DFT results

Task: estimate the GGA-PBEsol result for Rh2CuAl3 in P4/mmm.
Answer: ρ(300 K) 6.7 uOhm cm

Task: estimate the r²SCAN result for Ba2LaNbO6 in R-3.
Answer: static dielectric constant κ 60.4
In experiments on BaLa0.5Nb0.5O3 (alloy), the static permittivity is 45 (ceramic, microwave frequency).

Q: What does HSE give for Al4NP3 in Amm2 (on the lattice of Ga4NP3)?
A: The calculated band gap E$_g$ is 0.49 eV.

Task: estimate the LDA+SOC result for L10 NiFe in P4/mmm, No. 123 (+1% biaxial strain in the (110) plane).
Answer: average DOS within approximately ±0.2 eV of the Fermi level 0.732 states/eV per atom, maximum local spin moment 2.509 μB and largest absolute orbital contribution to an atom's magnetic moment 0.057 μB
Measurements on unstrained NiFe (alloy, Fm-3m) find an ordered moment of 2.6 μB (for Fe, neutron diffuse scattering).

Q: What does LDA give for BiSbNb$_2$O$_8$ in P$\bar{1}$, No. 2 (remark: doubtful: it includes the strain energy of another functional's geometry)?
A: The E$_f$ is -2.39 eV atom⁻¹.

Q: What does r²SCAN give for Cs$_2$HfCl$_4$Br$_2$ in C2/m, No. 12 (+3% biaxial strain in the (100) plane)?
A: The longest Br–X distance (X = first-shell neighbor) is 2.626 Å and the out-of-plane strain normal to (100) is -1.512 %.

Q: What does GGA-PBEsol give for RbLiMgS$_2$ in I$\bar{4}$m2, No. 119?
A: The E$_f$ is -1.38 eV atom⁻¹.

Q: What does r2SCAN-L give for PdPt$_2$Sb$_2$ in R$\bar{3}$m, No. 166 (+2% uniaxial strain along [1-100])?
A: The calculated band gap E$_g$ is 0.00 eV.

Task: estimate the PET-OMat-S (machine-learned potential) result for CrTiWN$_3$ in P3m1, No. 156.
Answer: atomic volume 9.5 Å³ per atom

Task: estimate the HSE06+D3(BJ) result for BiYO$_3$ in R$\bar{3}$, No. 148.
Answer: calculated band gap E$_g$ 3.88 eV
When BiYO3 (defective fluorite-type cubic, Fm-3m) is measured, the smallest direct gap is 3.6 eV (film, spectroscopic ellipsometry and optical transmission).

Task: estimate the HISS result for rhombohedral lithium niobate in R3c, No. 161 (+2.4% shear strain between [0001] and [1-100]).
Answer: calculated lowest direct bandgap 5.793 eV
Measurements on unstrained LiNbO3 (R3c) find a smallest direct gap of 3.8 eV (single crystal, optical absorption).

Q: What does r²SCAN give for RhPt$_3$B$_4$ in C222, No. 21?
A: The mean nearest-neighbour (NN) distance of rhodium for a coordination number of 4 is 2.120 Å.

Task: estimate the AM05 result for MgHfPd2 in Fm-3m (+3% biaxial strain in the (111) plane).
Answer: atomic volume 17.2 Å³ per atom

Q: What does r2SCAN+rVV10 give for PbC2O4 in C2/c?
A: The calculated lowest direct bandgap is 3.256 eV.

Q: What does HSE give for MoRh$_2$Cu in I4/mmm, No. 139?
A: The atomic volume is 13.5 Å³ per atom.

Q: What does GGA-PBEsol give for IrCuAl$_6$ in P4/mmm, No. 123?
A: The compression modulus is 132 GPa.

Task: estimate the PET-MAD-S 1.6+D3(BJ) (machine-learned potential) result for aluminum monotelluride (AlTe) in R3m, No. 160.
Answer: atomic volume 31.3 Å³ per atom

Q: What does Stillinger-Weber (force field) give for CdHg$_2$Zn$_2$Se$_5$ in R3m, No. 160?
A: The second-order elastic constant C$_{44}$ is 19.34 GPa, the Poisson's ratio (Voigt–Reuss–Hill average) is 0.317, the polycrystalline P-wave velocity is 3.667 km s⁻¹, the aggregate shear-wave velocity V$_S$ is 1.897 km s⁻¹ and the Debye temperature (elastic) is 214.2 K.

Q: What does BLYP give for V2WRh in P4/mmm?
A: The E$_f$ is -0.23 eV atom⁻¹.

Task: estimate the GGA-PBEsol result for Ag$_2$CdSiSe$_3$Te in Cm, No. 8 (-1.5% biaxial strain in the (100) plane).
Answer: lowest Γ-point phonon frequency excluding acoustic modes (imaginary reported as negative) 20.84 1/cm

Q: What does r2SCAN+D4 give for Au$_3$AsTe$_4$ in I$\bar{4}$2m, No. 121?
A: The average DOS within approximately ±0.2 eV of the Fermi level is 0.392 states/eV per atom.

Task: estimate the GGA-PBEsol result for MgLu$_3$Y$_2$ in P4/mmm, No. 123.
Answer: average DOS within approximately ±0.2 eV of the Fermi level 1.328 states/eV per atom, arithmetic mean of the Voigt and Reuss shear moduli 25.92 GPa, isotropic Young's modulus in the Voigt–Reuss–Hill (VRH) scheme 64.98 GPa, second-order elastic constant C$_{11}$ 79.95 GPa, second-order elastic constant C$_{12}$ 16.80 GPa and second-order elastic constant C$_{13}$ 35.99 GPa

Q: What does AM05 give for Mn2HgSeTe2 in Cm (remark: not the ground state)?
A: The maximum local spin moment is 4.314 μB.

Q: What does HSE give for Na2CrOCl5 in Cm?
A: The calculated band gap E$_g$ is 2.49 eV.